Simulation summary

r2SCAN+rVV10 run on Hg2TaOF4 (space group P-1) finished: computed VBM–CBM gap = 1.3 eV
r2SCAN+rVV10 run on Pt2H (space group Cm), nonmagnetic calculation finished: computed VBM–CBM gap = 0.0 eV
HSE06 run on K2AgSb (space group R3m) finished: computed VBM–CBM gap = 0.6 eV
r2SCAN+rVV10 run on ZrBrCl (space group P-3m1) finished: computed VBM–CBM gap = 0.9 eV
r2SCAN+rVV10 run on KNaHg2F6 (space group R3) finished: computed VBM–CBM gap = 1.8 eV
HSE06 run on SrCdSn2O6 (space group R3) finished: computed VBM–CBM gap = 2.9 eV
HSE06 run on β-Pb3(PO4)2 finished: computed VBM–CBM gap = 4.6 eV
HSE06 run on WO3 (space group P2_1/c) finished: computed VBM–CBM gap = 3.1 eV [lab value: WO3 (phase not stated): band gap 2.7 eV (indirect, approximate)]
PBEsol run on MgCoGe (space group P4/nmm) finished: computed VBM–CBM gap = 0.0 eV
DD-r2SCANH with spin-orbit coupling run on defect chalcopyrite CdGa2Se4 finished: computed VBM–CBM gap = 2.7 eV [lab value: band gap 2.43 eV (single crystal, photoelectric measurements)]
HSE06 run on CsNbO3 (space group Pbcm) finished: computed VBM–CBM gap = 5.6 eV
HSE06 run on ScOI (space group P2_1/c) finished: computed VBM–CBM gap = 3.2 eV
HSE06+D3 run on YAgTe2 (space group P-42_1m) finished: computed VBM–CBM gap = 1.4 eV
DD-r2SCANH with spin-orbit coupling run on CdCN2 (space group R-3m) finished: computed VBM–CBM gap = 4.5 eV
evGW0 run on KNaBe2Sb2 (space group P-6m2) finished: computed VBM–CBM gap = 1.5 eV
G0W0 with spin-orbit coupling run on glaserite-type Tl2MoO4 finished: computed VBM–CBM gap = 4.8 eV
G0W0 with spin-orbit coupling run on CsSnIF2 (space group Cm) finished: computed VBM–CBM gap = 5.5 eV
HSE06 run on NaLi3MoO5 (space group Cc) finished: computed VBM–CBM gap = 4.4 eV
HSE06 run on KGaH2 (space group Cmcm) finished: computed VBM–CBM gap = 1.8 eV
HSE06 run on chalcopyrite CuAlS2 (space group I-42d) finished: computed VBM–CBM gap = 3.2 eV [lab value: band gap 3.5 eV (optical absorption and thermoreflectance)]
HSE06 run on La2(N2)(CN2) (space group R-3m) finished: computed VBM–CBM gap = 1.8 eV
DD-r2SCANH with spin-orbit coupling run on BeAl3ZrO3(BO3)3 (space group R32) finished: computed VBM–CBM gap = 5.5 eV
HSE06 run on perovskite SmMnO3 (remark: 4f levels left out) finished: computed VBM–CBM gap = 2.6 eV
HSE06 run on DyCuW2O8 (space group P-1) (remark: 4f levels left out) finished: computed VBM–CBM gap = 2.5 eV